According to PET-MAD-S 1.6 (machine-learned potential), ordered Al0.75In0.25N [P-43m, #215] (at 3 GPa) has a volume of 11.4 Å³/atom. At the LDA level, ordered Sn0.75Ge0.25S0.5Se1.5 [P-3m1, #164] (-0.8% biaxial strain in the (0001) plane) shows a volume of 22.9 Å³/atom. According to PET-OMat-S+D3(BJ) (machine-learned potential), ordered GaTe0.25Se0.75 [P3m1, #156] has a volume of 25.7 Å³/atom. According to PET-OMAD-S (machine-learned potential), CdIn2SnSb4 (cadmium indium tin antimonide) [Cm, #8] has a volume of 34.4 Å³/atom. According to PBE, ordered AlP0.2As0.4Sb0.4 [Cm, #8] (+2.4% uniaxial strain along [001]) has a volume of 25.7 Å³/atom. According to PET-OMAD-S (machine-learned potential), Ti2HfCN2 [Imm2, #44] (+0.5% uniaxial strain along [100]) has a volume of 10.3 Å³/atom. According to r2SCAN, ordered Mg0.75Cd0.25Se0.5Te0.5 [Pmmm, #47] has a volume of 24.1 Å³/atom. According to LDA, BN [Fmm2] (+1.5% biaxial strain in the (010) plane) has a volume of 8.9 Å³/atom. In experiments on unstrained BN (F-43m), the volume is 5.91 Å³/atom (diffraction). At the PET-OMat-S (machine-learned potential) level, the Co-Pd-Ni compound Co5PdNi4 [P3m1, #156] shows a volume of 11.4 Å³/atom. According to WC, TiTaSiGe [Pmmm, #47] (-1% biaxial strain in the (010) plane) has a volume of 15.4 Å³/atom. At the PBEsol level, FePtPdNi [Pmmm] (-0.75% biaxial strain in the (010) plane) shows a volume of 13.0 Å³/atom. At the CHGNet 0.3.0 (machine-learned potential) level, SnGe2Se2Te [P3m1] shows a volume of 26.4 Å³/atom. At the MACE-MPA-0+D3(BJ) (machine-learned potential) level, ZrPtS4 (zirconium platinum sulfide) [P2/m, #10] (+1.2% uniaxial strain along [010]) shows a volume of 20.4 Å³/atom. At the SevenNet-0 (machine-learned potential) level, Heusler MnRh2Ge [Fm-3m, #225] shows a volume of 14.1 Å³/atom. According to rVV10, Sn2AsBr [Amm2] (at 1 GPa) has a volume of 28.3 Å³/atom. At the rVV10 level, ZnSn3O4 (zinc tin oxide) [P4mm, #99] shows a volume of 18.1 Å³/atom. According to PW91, low quartz (SiO2) (-2.4% biaxial strain in the (0001) plane) has a volume of 12.3 Å³/atom. Measurements on unstrained SiO2 (P3121) find a volume of 12.58 Å³/atom (diffraction). At the rev-vdW-DF2 level, LaNiGa2 [Cmmm] (at 9 GPa) shows a volume of 18.3 Å³/atom. According to PET-OMat-S (machine-learned potential), the Fe-Cu-Pt compound Fe5Cu4Pt [P4/mmm, #123] has a volume of 12.3 Å³/atom. At the LDA level, Ag2Cu3Se4 [P-43m] (-0.8% biaxial strain in the (001) plane) shows a volume of 21.0 Å³/atom. At the LAK level, Li2PbSi (lithium lead silicide) [P63/mmc, #194] (at 0.5 GPa) shows a volume of 23.3 Å³/atom. According to PBE, Li2Co3NbO8 (lithium cobalt niobium oxide) [P63mc, #186] has a volume of 9.6 Å³/atom. According to SevenNet-l3i5 (machine-learned potential), the Ir-Ni-Cu-Al compound IrNi5Cu2Al8 [Cmmm, #65] (+1% biaxial strain in the (001) plane) has a volume of 12.7 Å³/atom. According to PET-OMAD-S (machine-learned potential), InAlCO [P3m1, #156] (+2.4% biaxial strain in the (0001) plane) has a volume of 14.0 Å³/atom. According to SevenNet-0 (machine-learned potential), W2Mo5N7 (tungsten molybdenum nitride) [P-6m2, #187] (-0.75% biaxial strain in the (0001) plane) has a volume of 10.2 Å³/atom. According to PBE, the Ag-Cu-Sn compound Ag5CuSn2 [Pmm2, #25] has a volume of 18.7 Å³/atom. According to r2SCAN, Ca2SbH [P-6m2] (at 6 GPa) has a volume of 29.4 Å³/atom. At the PET-OMAD-S (machine-learned potential) level, ordered AlSb0.5As0.5 [F-43m, #216] shows a volume of 25.9 Å³/atom. At the r2SCAN level, ordered HfSn0.5Ge0.5O4 [Immm, #71] (+1% biaxial strain in the (100) plane) shows a volume of 11.8 Å³/atom. At the AM05 level, antifluorite K2Te shows a volume of 45.7 Å³/atom. In the lab, K2Te (Fm-3m) shows a volume of 46.50 Å³/atom (diffraction). At the PBE level, YRe2SiC [Cmcm] (at 4 GPa) shows a volume of 15.4 Å³/atom. According to PBEsol, the Cd-Ag-Cu compound CdAgCu [Imma, #74] has a volume of 16.4 Å³/atom.